crystal  symmetry  system  theory  remark  result  observed
ordered Cs1.5K0.5AgBi  Pm  -  DFT-PBE  -  lattice parameter a 7.021 Å; lattice constant b 6.945 Å; unit cell dimension c 7.545 Å; density 5.059 g/cm^3; mean nearest-neighbor separation 3.360 Å; conventional unit-cell parameter β 107.1 degrees  -
Cd2 Mg1 O3  P3m1  -  PET-OMat-S (machine-learned potential)  -  V/N 15.4 Å^3/atom  -
ordered Ba0.5Sr0.5ZrO3  Amm2  +3% biaxial (100) strain at constant perpendicular cell length  DFT-PBEsol  -  effective mass of electrons 0.62 m_e  -
3R-MoS2  -  uniaxially strained by +0.8% along [11-20]  PBE+D3(BJ)  -  hole eff. mass (directional harmonic avg.) 0.670 m_e; E_strained − E_unstrained 0.647 meV per atom; uniaxial stress (+ tensile, − compressive) 1.659 GPa  unstrained MoS2 (2H, P63/mmc): hole mass 0.8 m_e (in the basal plane, 20 K, ARPES)
TaNb3Se8  P2/m  -  DFT-PBEsol  -  V/N 21.3 Å^3/atom  -
As2 Bi1 Cd3 P1  P-6m2  -  DFT (LDA)  -  theoretical E_g 0.00 eV  -
C1 Ga2 S1  P3m1  +2.4% biaxial strain parallel to (10-10)  DFT (LDA)  -  E_strained − E_unstrained 10.83 meV per atom; average in-plane stress (tensile positive) 4.453 GPa  -
ordered Hf0.75Zr0.25O2  P-4m2  -  DFT (LDA)  -  theoretical smallest direct gap 4.118 eV  -
t-ZrO2  -  at 6 GPa  GW (G0W0 from LDA)  -  theoretical E_g 5.76 eV  ZrO2 (tetragonal, P42/nmc) at ambient pressure: band gap 5.8 eV
F1 Hf1 N1  F-43m  uniaxially strained by -3.6% along [111]  DFT-PBE  -  V/N 11.5 Å^3/atom  -
Ge1 O6 Si2  C222  at 3 GPa  PBE0@PBE  -  theoretical E_g 7.47 eV  -
Mo1 S4 Sn1  P-6m2  -2% biaxial strain parallel to (0001)  DFT (LDA)  without LO-TO splitting  highest Γ-point phonon frequency 447 cm⁻¹  -
orthorhombic tridymite (SiO2)  C2221  +2% biaxial strain in the (001) plane  Vashishta (force field)  -  V/N 14.9 Å^3/atom  unstrained SiO2 (C2221): volume 15.08 Å³/atom (diffraction)
C5 Ge1 Si6  Cm  +2.4% biaxial strain parallel to (001)  DFT (LDA)  -  N(E) within ~0.4 eV of E_F 0.075 states/eV per atom  -
Al1 W3  Immm  uniaxially strained by +3.6% along [001]  PET-OMAD-S (machine-learned potential)  -  V/N 15.6 Å^3/atom  -
ordered WReS3.5Se0.5  P3m1  -  PBE+D3(BJ)  -  enthalpy of formation -0.65 eV per atom  -
ordered Ge0.5Si2.5N4  I-4  +2% biaxial strain parallel to (110)  PET-OMAD-S+D3(BJ) (machine-learned potential)  -  E_strained − E_unstrained 12.35 meV per atom; average in-plane stress (tensile positive) 9.813 GPa  -
ordered Sc0.5Al0.5N  P3m1  at 9 GPa  DFT-PBE  -  total (electronic + ionic) dielectric constant 11.3  -
Si  Ia-3  -  DFT-PBEsol  -  V/N 18.0 Å^3/atom  volume 18.26 Å³/atom (diffraction)
Be1 Co1  Pm-3m  -  PET-OMat-S (machine-learned potential)  -  V/N 8.7 Å^3/atom  volume 8.85 Å³/atom (diffraction)
Mg1 O3 Zn2  P3m1  at 8 GPa  DFT-PBEsol  doubtful  hole eff. mass (directional harmonic avg.) 0.639 m_e  -
ordered PtSe1.5Te0.5  P-3m1  -2% biaxial strain parallel to (0001)  r2SCAN+D3(BJ)  -  strain perpendicular to the (0001) plane 6.076 %  -
Co1 Ti1  Pm-3m  -4.5% biaxial strain parallel to (001)  PET-OMat-S (machine-learned potential)  -  V/N 12.9 Å^3/atom  -
GeSnF4  P4/nmm  -  DFT (LDA)  -  hole eff. mass (directional harmonic avg.) 1.637 m_e  -